Calculated properties

compound	space group	system	experiment	theory	remark	result
ordered Hf0.5Zr0.5GeO4	I-4, #82	Ga dopant on a Ge site (GaGe) (site 2 of 2), substitution level 1/4	-	r2SCAN	doubtful: it includes the strain energy of another functional's geometry	substitution energy 1.69 eV
alpha-tin	Fd-3m, #227	(111) face, hydrogen-terminated film, 11.5 Å thick	-	PBE	-	WF 4.64 eV
distrontium cuprate	Immm, #71	(010) face, 8.0-Å-thick slab	-	PBE	-	surface energy γ 0.87 J m⁻²
magnetite (iron(II,III) oxide)	Fd-3m, #227	-	ordered moment 3.82 μB (for Fe, A site, polarized neutron diffraction)	PBEsol	-	density of states within about 0.4 eV of the Fermi energy 0.495 states/eV per atom; spin polarization around the Fermi energy -65.43 %; largest local spin magnetic moment μ_spin 3.481 μ_B
ordered Ge0.5Si0.5O2	Cmmm, #65	Cl dopant on an O site (ClO) (next to 2 Ge and 1 Si), substitution level 1/16	-	SevenNet-l3i5 (machine-learned potential)	-	substitution energy 5.11 eV
ordered Sn0.5Si0.375Ge0.125O2	Imm2, #44	neutral O vacancy (VO) (site 5 of 8), 24-atom cell, μ_i = μ_i(pure element)	-	WC	doubtful: it includes the strain energy of another functional's geometry	ΔE_f 3.83 eV
indium(I) iodide	Cmcm, #63	(010) face, 18.7-Å-thick slab	-	PBE0@PBE	-	valence band maximum below the vacuum level 5.08 eV
hcp copper	-	(10-11) face, 9.8-Å-thick slab	-	PBE	-	density of states within about 0.2 eV of the Fermi energy 0.350 states/eV per atom
4H-tin disulfide	-	2D sheet, layer number N = 1	SnS2 (P-3m1): ionisation energy 6.44 eV (single crystal, 300 K, slight surface contamination, possible band bending, XPS)	r2SCAN+rVV10	-	valence band maximum below the vacuum level 7.07 eV
ordered Ti0.5Zr0.5N	P4/mmm, #123	neutral N vacancy (VN) (next to 2 Ti and 4 Zr), 32-atom cell, μ_i = μ_i(pure element)	-	LDA	doubtful: it includes the strain energy of another functional's geometry	ΔE_f 4.08 eV
AlGaI6O18	P3	-	-	SevenNet-l3i5 (machine-learned potential)	-	ΔE_f -0.74 eV per atom
4H-silicon carbide	-	N dopant on a C site (NC) (site 1 of 2), -1.6% biaxial strain in the (0001) plane, 1/16 doping	undoped SiC (4H, P63mc): band gap 3.26 eV (300 K)	LDA	-	calculated largest eigenvalue gap in the neighborhood of the Fermi level 1.706 eV; calculated E_LUMO − E_HOMO 0.000 eV
NbRu2Al	P4/mmm	(110) surface, 8.7 Å film	-	MS2	-	density of states within about 0.2 eV of the Fermi energy 0.472 states/eV per atom
PtInGa	F-43m, #216	(110) face, 4.4-Å-thick slab	-	PET-OMat-S (machine-learned potential)	-	surface energy γ 0.69 J m⁻²
Zr3WO8	P1, #1	-	-	SevenNet-0 (machine-learned potential)	-	isotropic shear modulus μ (Hill approximation) 59.65 GPa; Young's modulus (Voigt–Reuss–Hill average) 157.6 GPa; frequency of the highest optical mode at Γ in the computed cell 616.7 cm⁻¹; Poisson's ratio (Voigt–Reuss–Hill average) 0.321; v_L (polycrystal) 5.817 km s⁻¹; shear sound speed (polycrystalline) 2.984 km s⁻¹
BiSbFe2O6	R3, #146	-	-	PBE	-	unit-cell parameter a 5.616 Å; unit cell dimension c 14.10 Å
CdHgZnS3	P3m1	neutral Zn vacancy (site 1 of 2), 36-atom cell	-	BLYP	doubtful: the moment doesn't fit the electron count, so bands are partly filled on this k-mesh	calculated largest eigenvalue gap in the neighborhood of the Fermi level 0.456 eV; calculated E_LUMO − E_HOMO 0.000 eV
palladium diarsenide	Pa-3, #205	Se dopant on an As site (SeAs), substitution level 1/16	-	PBE	-	density of states within about 0.4 eV of the Fermi energy 0.291 states/eV per atom
ordered Nb0.5Ta0.5Mo	I4/mmm, #139	neutral Mo-on-Ta antisite (MoTa), biaxial ε_∥ = -3% on (001), 32 atoms/cell	-	LDA	-	density of states within about 0.4 eV of the Fermi energy 0.608 states/eV per atom
ordered Hf0.5Ti0.5SSe	Pm, #6	2D sheet, 2-layer slab	-	PBE	doubtful	density of states within about 0.2 eV of the Fermi energy 0.118 states/eV per atom
ordered W0.25Mo0.75Te2	Imm2, #44	neutral Te vacancy (VTe) (site 2 of 4), 24-atom cell, μ_i = μ_i(pure element)	-	SevenNet-0 (machine-learned potential)	doubtful: it includes the strain energy of another functional's geometry	ΔE_f 2.32 eV
In2CS	R3m, #160	(11-20) face, 7.7-Å-thick slab	-	PBE0	-	valence band maximum below the vacuum level 5.63 eV
ordered In0.5Al0.25Ga0.25Sb	I-42m, #121	-	-	LDA	-	InAlSb2–InGaSb2 mixing energy (P-4m2 endmembers as reference) 1.319 meV atom⁻¹
ordered RbAl0.25Ga0.75O2	P-4m2, #115	-	-	SevenNet-0+D3(BJ) (machine-learned potential)	-	frequency of the highest optical mode at Γ in the computed cell 931.6 cm⁻¹
ordered PbS0.6Se0.4	R-3m, #166	(11-20) face, 4.2-Å-thick slab	-	PBEsol	-	calculated energy gap 1.65 eV
LaSi2NbO8	I-4m2, #119	(100) face, 6.9-Å-thick slab	-	HSE06@PBE	-	calculated energy gap 4.54 eV
Mn3Co2Ni7	P2/m, #10	-	-	PBEsol	-	density of states within about 0.4 eV of the Fermi energy 1.295 states/eV per atom; spin polarization around the Fermi energy 21.00 %; largest local spin magnetic moment μ_spin 2.732 μ_B
D022-TiGa3	I4/mmm, #139	(100) face, 7.5-Å-thick slab	-	LDA	-	density of states within about 0.2 eV of the Fermi energy 0.727 states/eV per atom
B20 manganese monosilicide	-	-	volume 11.84 Å³/atom (diffraction)	PBE	-	volume per atom 11.6 Å³ per atom
ordered Sn0.5Si0.5O2	C2221, #20	Bi dopant on a Sn site (BiSn), substitution level 1/4	-	PBEsol	-	net μ_spin per cell 1 μ_B; largest local spin magnetic moment μ_spin 0.216 μ_B
W4SSe7	Cm	sheet, 1 layer	-	rev-vdW-DF2	doubtful	valence band maximum below the vacuum level 5.30 eV
wurtzite BP	P63mc	-	BP (adamantine, F-43m): band gap 2.0 eV (300 K)	HSE06+D3(BJ)	-	calculated energy gap 1.67 eV